{"compound": "Sc4RhCu2In", "space_group": "R-3m", "system": "at 8 GPa", "method": "DFT-PBEsol", "average volume per atom [Å^3/atom]": 17}
{"compound": "YTa4Mn5 intermetallic", "space_group": "P4/mmm", "method": "DFT-r2SCAN", "density of electronic states g(E) within roughly 0.2 eV on either side of the Fermi level [states/eV per atom]": 0.632, "spin polarisation near the Fermi level [%]": -43.55, "highest spin magnetic moment among all atomic sites [Bohr magnetons]": 2.647}
{"compound": "Sc5AuAg4 intermetallic", "space_group": "P4/mmm", "method": "DFT-HSE06", "formation enthalpy [eV per atom]": -0.4}
{"compound": "Y2MgAl intermetallic", "space_group": "P4/mmm", "method": "DFT-PBEsol", "formation enthalpy [eV per atom]": -0.3}
{"compound": "Cr2MoCu12", "space_group": "I4/m", "method": "DFT (LDA)", "density of electronic states g(E) within roughly 0.4 eV on either side of the Fermi level [states/eV per atom]": 0.587, "spin polarisation near the Fermi level [%]": 45.05, "highest spin magnetic moment among all atomic sites [Bohr magnetons]": 3.007}
{"compound": "MnP-type ZrTe", "space_group": "Pnma", "method": "MS-PBEl", "average volume per atom [Å^3/atom]": 24, "measured": "volume 24.20 Å³/atom (293 K, diffraction)"}
{"compound": "Ba2GaO3Br", "space_group": "P4/nmm", "system": "lattice parameters set to Ba2InO3Br values", "method": "DFT-r2SCAN", "conduction-band effective mass [mₑ]": 0.35}
{"compound": "HfPdAu6", "space_group": "C2/m", "system": "C2/m order with 83% unlike pairs", "method": "DFT-PBEsol", "average volume per atom [Å^3/atom]": 17}
{"compound": "rubidium gold copper telluride Rb2AuCuTe2", "space_group": "C2/m", "method": "DFT-PBEsol", "bulk modulus [GPa]": 14}
{"compound": "Co3PtNi2", "space_group": "I41/amd", "system": "-1.2% biaxial strain in the (001) plane", "method": "PET-OMat-S (machine-learned potential)", "average volume per atom [Å^3/atom]": 12}
{"compound": "manganese boride Mn3B4", "space_group": "Immm", "system": "-2.4% biaxial strain in (100), no Poisson relaxation", "method": "DFT-PBEsol", "net magnetization [μB per atom]": 0.6}
{"compound": "titanium nickel boride Ti2Ni6B", "space_group": "Fm-3m", "method": "DFT-r2SCAN", "reflectivity R(λ = 589 nm) [%]": 58.75, "refractive index n (λ = 589 nm)": 5.006, "extinction coefficient at 589 nm": 3.531, "refractive index n (λ = 193 nm)": 1.299, "extinction coefficient at 193 nm": 2.057}